First-principles data

Crystal	Symmetry	Case	Theory	Remark	Result	observed
Bi2 Fe1 O6 Sr1	#146	-	HSE06	-	magnetic moment 0.4 μB/atom	-
Ba1 O3 Si1	#19	(001) in-plane biaxial strain of +2.4%	rSCAN	-	calculated energy band gap 5.2 eV	-
N6 Nb5 Ta1	#146	-	PBEsol	-	ΔEf -0.9 eV per atom	-
O6 Ta1 Y1 Zr1	#163	-	PBEsol	-	V/N 13 Å3/atom	-
anti-CdI2-type Ti2O	-	uniaxially strained by -3% along [1-100]	CHGNet 0.3.0 (machine-learned potential)	-	strain-induced change in total energy 2.622 meV atom⁻¹; uniaxial stress (tension positive) -2.384 GPa	-
Sc4AsSb2Bi	P2/m	at 0.5 GPa	PBEsol	-	V/N 24 Å3/atom	-
Nb1 Pd4 Pt2 Zr1	#123	-	rev-vdW-DF2	-	N(E) within ~0.2 eV of EF 0.934 states/eV per atom	-
rhombohedral perovskite KNbO3	-	-	HSE06	-	ΔEf -2.6 eV per atom	KNbO3 (orthorhombic perovskite, Amm2): formation enthalpy -2.769 eV/atom (powder, 298 K, oxide melt solution calorimetry with thermochemical cycle)
PbMg2Se2Te	Immm	+0.75% uniaxial strain along [001]	GLLB-SC	-	calculated smallest valence-to-conduction band gap at the same k-point 2.079 eV	-
Mo4 Ti3	#139	-	LDA	-	N(E) within ~0.2 eV of EF 1.082 states/eV per atom	-
InTe2	Pa-3	-	LDA	doubtful: it includes the strain energy of another functional's geometry	E − E(Cmcm) 113.9 meV atom⁻¹	-
ordered Ga0.25Sc0.25Al0.5N	#119	-	SCAN	-	mh* (harmonic average over directions) 0.441 m_e	-